Benchmark for cubic diamond (C)

Young's modulus. Calculations give 1100 GPa with WC, 1181 GPa with r2SCAN+D4, 1171 GPa with r2SCAN, 1207 GPa with HSE06, 1209 GPa with PBE0, 1179 GPa with LDA, 1223 GPa with HSEsol, 1200 GPa with r2SCANh, 1144 GPa with AM05, 1194 GPa with non-SCC DFTB (tight binding), 1202 GPa with Tersoff (force field), 1113 GPa with PBE, 1138 GPa with PBEsol and 1123 GPa with vdW-DF3-opt2. In the lab it is 1141 GPa (diamond).

Transverse speed of sound. Calculations give 12.46 km/s with r2SCAN, 10.42 km/s with SevenNet-l3i5 (machine-learned potential), 12.12 km/s with optB88-vdW, 12.16 km/s with RPBE, 12.18 km/s with PBE, 12.19 km/s with PBEsol, 12.12 km/s with optB86b-vdW, 11.88 km/s with vdW-DF2, 12.21 km/s with PBE+D3(BJ), 11.88 km/s with PET-OMat-S (machine-learned potential), 12.11 km/s with AM05, 12.27 km/s with LDA, 8.849 km/s with SevenNet-0 (machine-learned potential) and 11.91 km/s with GFN1-xTB (tight binding). In the lab it is 12.31 km/s (cubic, 298 K, quasi-isotropic), 12.3 km/s (diamond, derived from measured elastic constants) and 12.8 km/s (diamond).

Grüneisen parameter at 300 K. Calculations give 0.753 with PBEsol, 0.769 with PBE, 0.749 with LDA, 0.834 with PET-OMAD-S (machine-learned potential) and 0.781 with r2SCAN. Measurements give 1.1 (diamond, 293 K, from expansion).

Formation energy. Calculations give 0.072 eV/atom with r2SCAN+rVV10, 0.113 eV/atom with r2SCAN, 0.063 eV/atom with HSE06 and 0.096 eV/atom with r2SCAN+D3. Experiment gives 1.897 kJ/mol, or 0.01966 eV/atom (formation enthalpy, diamond, 298.15 K).

C12. Calculations give 121.4 GPa with r2SCAN, 149 GPa with LDA, 97.6 GPa with LAK, 126 GPa with OFR2, 123 GPa with r2SCAN+D4, 115 GPa with RPBE, 132 GPa with r2SCAN0, 137 GPa with PBE0, 346.2 GPa with MEAM (force field), 121 GPa with optB88-vdW, 120.3 GPa with rev-vdW-DF2, 137 GPa with HSE06, 146 GPa with HSEsol and 123 GPa with r2SCAN+D3. Measurements give 125 GPa (cubic, single crystal), 125.2 GPa (diamond), 124.5 GPa (diamond, 300 K) and 124 GPa (cubic, single crystal).

Band gap. Calculations give 5.43 eV with GW (G0W0 from PBEsol), 5.49 eV with GW (G0W0 from PBE), 5.32 eV with HSE06, 5.76 eV with GW (G0W0 from r2SCAN), 5.90 eV with GW (G0W0 from HSE06), 4.03 eV with PBEsol, 4.37 eV with rSCAN, 4.95 eV with mBJ, 4.29 eV with BEEF-vdW, 5.99 eV with PBEsol0, 4.30 eV with optB88-vdW, 4.19 eV with PBE+D3, 4.14 eV with PBE and 6.09 eV with PBE0. In the lab it is 5.48 eV (diamond, CVD).

Direct gap. Calculations give 7.82 eV with GW (G0W0 from HSE06), 5.57 eV with PBEsol, 6.79 eV with SCC-DFTB+LJ (tight binding), 7.37 eV with GW (G0W0 from LDA), 7.01 eV with HSE06, 5.62 eV with LDA, 7.37 eV with GW (G0W0 from PBE), 7.34 eV with GW (G0W0 from PBEsol), 7.60 eV with G0W0 from r2SCAN, on the r2SCAN structure, 6.35 eV with HLE17, on the r2SCAN structure, 5.86 eV with r2SCAN, 6.65 eV with r2SCANh, 6.63 eV with mBJ and 7.75 eV with PBE0. In the lab it is 7.35 eV (smallest direct gap, diamond), 7.3 eV (smallest direct gap, ultraviolet reflectance with Kramers-Kronig analysis), 7.4 eV (smallest direct gap, diamond, 298 K) and 7.12 eV (smallest direct gap, diamond, single crystal, 133 K, reflectance).

Lattice thermal conductivity at 300 K. Calculations give 2238 W/(m K) with PET-MAD-S 1.6 (machine-learned potential), 2356 W/(m K) with PBEsol, 2206 W/(m K) with rev-vdW-DF2, 2038 W/(m K) with PET-OMAD-S (machine-learned potential), 2321 W/(m K) with Boltzmann equation in r2SCAN, 2335 W/(m K) with r2SCAN, 2103 W/(m K) with PET-OMAD-S+D3(BJ) (machine-learned potential), 2376 W/(m K) with r2SCAN+rVV10 and 2215 W/(m K) with PET-OMat-S (machine-learned potential). Measurements give 2000 W/(m K) (thermal conductivity, diamond, 293 K).

Volume. Calculations give 5.612 Å³/atom with mBEEF, 5.612 Å³/atom with PBEsol, 5.806 Å³/atom with PBE+SOC, 5.738 Å³/atom with optB88-vdW, 5.564 Å³/atom with PET-OMAD-S+D3(BJ) (machine-learned potential), 5.605 Å³/atom with CAM-B3LYP, 5.637 Å³/atom with AFQMC, 5.641 Å³/atom with r2SCAN, 5.57 Å³/atom with HSE06, 5.606 Å³/atom with CHGNet 0.3.0+D3(BJ) (machine-learned potential), 5.697 Å³/atom with PBE, 5.652 Å³/atom with PBE+D4, 5.637 Å³/atom with PBE+D3(BJ)-ATM and 5.517 Å³/atom with LDA. Experiment gives 5.67 Å³/atom (303 K, diffraction).

TO phonon. Calculations give 1323 cm⁻¹ with LDA, 1288 cm⁻¹ with optB88-vdW, 1314 cm⁻¹ with revPBE+D3, 1299 cm⁻¹ with vdW-DF-cx, 1342 cm⁻¹ with LAK, 1313 cm⁻¹ with AM05, 1351 cm⁻¹ with r2SCANh, 1306 cm⁻¹ with PBEsol, 1298 cm⁻¹ with vdW-DF3-opt2, 1372 cm⁻¹ with HSE06, 1343 cm⁻¹ with SCAN, 1375 cm⁻¹ with PBE0, 1245 cm⁻¹ with PET-OMat, harmonic, on a structure that the potential relaxed and DFT didn't and 1290 cm⁻¹ with PBE. Measurements give 1332 cm⁻¹ (diamond, 300 K, Raman), 1332.4 cm⁻¹ (diamond, single crystal, TO and LO degenerate, Raman scattering), 1333 cm⁻¹ (diamond, 298 K, isotopically enriched 12C, degenerate TO/LO) and 1330 cm⁻¹ (diamond, table mostly at 300 K).